Simulation summary

With PBE+SOC, we obtain for rutile SnO₂ [P4₂/mnm, #136] (under +2.25% shear between [100] and [001]) a lowest optical phonon frequency at Γ (imaginary shown as negative) of 109.1 cm-1.
With GGA-PBEsol, we obtain for SrBiO3 [P21/c] a cell volume per atom of 15.4 Å³/atom. As measured, it has a volume of 15.38 Å³/atom (diffraction).
Calculations on rhombohedral Sb (ε_[112̄0] = +0.5%, uniaxial) with GGA-PBE yield a total energy per atom referenced to zero strain of 0.155 meV atom⁻¹ and a uniaxial stress (+ tensile, − compressive) of 0.303 GPa.
With PET-OMAD-S+D3(BJ) (machine-learned potential), we obtain for tetragonal Au₅HI₄ [I4/mmm, #139] (remark: doubtful: the cell is unstable against strain in DFT) an elastic constant C11 of 17.72 GPa, an elastic constant C12 of 24.49 GPa, an elastic constant C13 of 26.81 GPa, an elastic constant C33 of 82.59 GPa and an elastic constant C44 of -2.40 GPa.
With GGA-PBEsol, we obtain for L12 GaFe₃ a cell volume per atom of 11.8 Å³/atom. Experiment gives it a volume of 12.45 Å³/atom (diffraction).
With PBEsol+D3, we obtain for CsBiF6 [R-3] (+3.6% shear strain between [1-100] and [0001]) a total energy per atom referenced to zero strain of 0.259 meV atom⁻¹ and a shear stress τ of 0.138 GPa.
With PET-OMat-S (machine-learned potential), we obtain for monoclinic Ni₃Ag₃Sn₂ intermetallic [Pm, #6] (under biaxial strain of +1.2% in the (001) plane) a total energy per atom referenced to zero strain of 2.031 meV atom⁻¹ and a mean in-plane stress σ∥ (positive = tensile) of 1.605 GPa.
Calculations on ScInO3 [R3c] (on the lattice of ScBiO3) with HSE03 yield a calculated Eg (direct) of 3.130 eV.